When W₅SiB₂ (I4/mcm, tetragonal) is calculated with r2SCAN, the interband ε2 averaged over 800–2500 nm is 63.

We ran r2SCAN + SOC on CsLiHg₂Br₆ (R-3, rhombohedral) and found that its magnitude of the valence-band spin splitting is 0.00 meV, its VB spin-splitting coefficient α is 0.00 eV Å, its conduction band spin-splitting energy is 0.00 meV and its conduction band spin splitting parameter αc is 0.00 eV Å.

When CsRbCdBr₄ (P2₁/m, monoclinic) is calculated with r2SCAN+rVV10, the effective mass of holes in the b direction is 0.43 mₑ, the m*h,a is 7.0 mₑ and the out-of-plane hole effective mass (⊥ ab) is 12 mₑ.

When KNaI₂ (R-3m, rhombohedral) is calculated with HSE06, the calculated Eg is 4.85 eV.

When YPt₂Ag (P4/mmm, tetragonal) is calculated with r2SCAN, the color coordinate L* is 81, the CIELAB a* (+ red, − green) is 2, the CIELAB b* is -1 and the CIE 1976 a,b chroma is 2.

When Cs3Tb3PuS8 (R-3m) is calculated with r2SCAN+rVV10, the dNN(Pu–S) is 2.71 angstrom, the dNN(Tb–S) is 2.76 angstrom and the dNN(Cs–S) is 3.48 angstrom.

When La₃Ag₂Al₇ (R-3m, rhombohedral) is calculated with r2SCAN, the V/N is 21.1 Å³ per atom.

When RbAm₂SbS₈ (Cm, monoclinic) is calculated with r2SCAN+rVV10, the magnetic moment on the americium atom is 5.55 Bohr magnetons.

We ran r2SCAN on MgZr₃Ru₂ (P4/mmm, tetragonal) and found that its ratio of absorption cross-section to particle volume for a small sphere suspended in water at wavelengths of 400 to 700 nm is 14 μm²/μm³ and its ratio of absorption cross-section to particle volume for a small sphere suspended in water at wavelengths of 700 to 1350 nm is 3.2 μm²/μm³.

When Ni₅FeO₄(BO₃)₂ (Pmc2₁, orthorhombic) is calculated with r2SCAN+U, the me* (DOS) is 4.0 mₑ, the effective DOS Nc (T = 300 K) is 2e+20 cm^-3, the energy of the next same-spin conduction band above the lowest conduction band is 0.00 eV, the effective mass of holes is 2.4 mₑ, the density-of-states mass md* for holes is 3.4 mₑ and the hole effective density of states (Nv) at 300 K is 1.6e+20 cm^-3.

When Zn₃WN₄ (I-42m, tetragonal) is calculated with GW (G0W0 from r2SCAN), the calculated Eg is 3.39 eV. When Zn3WN4 (Pmn21) is measured, the band gap is 4.0 eV (powder, diffuse reflectance).

We ran r2SCAN+rVV10 on SrEu₂SbI₃ (P4/mmm, tetragonal) and found that its N_4d(EF) of Sr in states/(eV·Sr atom) is 0.003, its N_5d(EF) of Eu in states/(eV·Eu atom) is 0.005, its N_4f(EF) of Eu in states/(eV·Eu atom) is 0.034, its N_5s(EF) of Sb in states/(eV·Sb atom) is 0.00, its N_5p(EF) of Sb in states/(eV·Sb atom) is 0.008 and its N_5p(EF) of I in states/(eV·I atom) is 0.001.